We ran DFT-PBEsol on LiGeTaO5 (space group C2/c) (+2.4% strain along [010], no Poisson relaxation) (remark: doubtful) and found that its hole eff. mass (directional harmonic avg.) is 3.531 m0. Measurements on unstrained Pd2Si (P-62m) find a volume of 13.94 Å³/atom (diffraction). We ran DFT-r2SCAN on palladosilicide (Pd2Si) (-3% isotropic strain within the (0001) plane) and found that its volume is 14 Å^3/atom. When hexagonal HfB2 (+0.8% axial strain in the [0001] direction) is calculated with DFT-PBEsol, the mean density of states in a window of roughly ±0.2 eV centred on EF is 0.099 states/eV per atom, the elastic strain energy is 0.724 meV atom⁻¹ and the uniaxial stress (tension positive) is 3.230 GPa. When Ba2BiTaO6 (space group Pmm2) is calculated with revPBE, the volume is 19 Å^3/atom. When TlInSSe (space group P4/mmm) is calculated with PET-OMAD-S (machine-learned potential), the elastic stiffness c44 is 14.37 GPa, the ν_VRH is 0.378, the vL (polycrystal) is 3.216 km/s, the polycrystalline shear wave velocity is 1.424 km/s and the Debye temperature from elastic constants is 165.8 K. We ran DFT-PBEsol on MoAl2 (space group I41/amd) (+2% biaxial (001) strain at constant perpendicular cell length) and found that its mean density of states in a window of roughly ±0.4 eV centred on EF is 0.822 states/eV per atom. Experimentally, unstrained Mn3Ga (tetragonal DO22, I4/mmm) has a band gap of 0 eV (a metal, no gap). We ran DFT-PBE on cubic Mn3Ga (space group Fm-3m) (+4.5% strain along [110], no Poisson relaxation) and found that its calculated energy band gap is 0.0 eV. When Ag3Cu2NiSn2 (space group Pmm2) is calculated with DFT-PBEsol, the lattice constant a is 4.470 Å, the b-axis length is 5.645 Å, the c-axis length is 5.018 Å, the ρ_calc is 9.795 g/cc, the average nearest-neighbor distance is 2.703 Å and the shortest bond length from Ni to its first coordination sphere is 2.648 Å. We ran DFT-r2SCAN on NaTaN2 (space group R-3m) (+3% biaxial strain in the (0001) plane) and found that its elastic strain energy is 32.50 meV atom⁻¹ and its mean in-plane stress (negative in compression) is 13.82 GPa. We ran DFT-PBEsol on TaNbP2 (space group Imm2) (+2% biaxial strain in the (001) plane) (remark: without LO-TO splitting) and found that its highest phonon wavenumber at q = 0 (without LO–TO splitting) is 393 cm-1. We ran DFT (LDA) on Zn4SO7 (space group F-43m) (remark: without LO-TO splitting) and found that its highest phonon wavenumber at q = 0 (without LO–TO splitting) is 717 cm-1. When Pb3SnTi2O9 (space group Cmmm) is calculated with DFT-HSE06, the calculated direct gap Eg,dir is 3.624 eV. When ordered TiS0.5Se1.5 (space group P3m1) is calculated with rev-vdW-DF2, the E_f is -1.1 eV per atom. Experiment gives AlYO3 (Pnma) a bulk modulus of 200.4 GPa. We ran MACE-MPA-0 (machine-learned potential) on AlYO3 (space group P3m1) (remark: doubtful: it relaxed to a cell whose proportions differ from the given one's by over 8%) and found that its bulk modulus K is 83 GPa. We ran DFT-PBEsol on LiAgB2Si2 (space group P-3m1) and found that its E_f is 0.1 eV per atom. We ran DFT-r2SCAN on HfMoCl6 (space group P312) (at 3 GPa) and found that its mean density of states in a window of roughly ±0.2 eV centred on EF is 0.388 states/eV per atom, its spin polarization around the Fermi energy is -100 % and its largest local spin magnetic moment μ_spin is 1.781 Bohr magnetons. In the lab, TiN (Fm-3m) shows a bulk modulus of 318 GPa (rock-salt). When rock-salt TiN (space group Fm-3m) is calculated with DFT (LDA), the bulk modulus K is 326 GPa. When ZnCdCo4O8 (space group F-43m) is calculated with CHGNet 0.3.0 (machine-learned potential), the bulk modulus K is 121 GPa. We ran DFT-PBEsol on Hf3ZrMoWN6 (space group R3) (+1.2% isotropic strain within the (0001) plane) and found that its mean density of states in a window of roughly ±0.4 eV centred on EF is 0.418 states/eV per atom, its elastic strain energy is 5.326 meV atom⁻¹ and its mean in-plane stress (negative in compression) is 6.193 GPa. Experiment gives CdSe (P63mc) a hole mass of 0.6 m_e (density-of-states). When cubic CdSe (space group F-43m) is calculated with WC, the hole eff. mass (directional harmonic avg.) is 0.116 m0. We ran DFT-r2SCAN on Ag3LiCl2Br2 (space group R-3m) (at 1 GPa) and found that its calculated energy band gap is 1.8 eV. When Sr2CuO2I2 (space group I4/mmm) (-2.4% axial strain in the [110] direction) is calculated with DFT-PBEsol (remark: doubtful), the mean density of states in a window of roughly ±0.2 eV centred on EF is 0.141 states/eV per atom. We ran optB88-vdW on ordered Hf0.5Zr0.5N (space group P-6m2) (remark: doubtful) and found that its Fermi velocity averaged over the Fermi surface is 4.599 10⁵ m/s. When Sr2GaTaO6 (space group I4/m) (+0.5% isotropic strain within the (001) plane) is calculated with DFT (LDA), the calculated energy band gap is 4.0 eV. When Mg2TlAlBr8 (space group Cmmm) is calculated with PBE+D4, the calculated energy band gap is 0.9 eV. We ran DFT-PBE on NiCuZn4 (space group P6/mmm) and found that its calculated energy band gap is 0.0 eV. We ran DFT (LDA) on K2GeF6 (space group P-3m1) (+1.5% strain along [0001], no Poisson relaxation) (remark: doubtful) and found that its hole eff. mass (directional harmonic avg.) is 4.918 m0. When LaYV2O6 (space group P-3m1) (ferromagnetic (0001) sheets with alternating magnetization) is calculated with DFT-HSE06, the largest local spin magnetic moment μ_spin is 1.511 Bohr magnetons. We ran LDA+SOC on half-Heusler TaFeSb (+3% axial strain in the [110] direction) and found that its electron effective mass m* is 0.35 m0. We ran DFT-PBE on LaAlY2O6 (space group P3m1) and found that its E_f is -3.1 eV per atom. When Sn2Si4CGe5 (space group Cm) (at 2 GPa) is calculated with PET-MAD-S 1.6 (machine-learned potential), the volume is 21 Å^3/atom. We ran DFT-PBEsol on TiLi2Al (space group Fm-3m) and found that its elastic stiffness c44 is 77.02 GPa, its ν_VRH is 0.185, its vL (polycrystal) is 7.092 km/s, its polycrystalline shear wave velocity is 4.410 km/s and its Debye temperature from elastic constants is 593.9 K.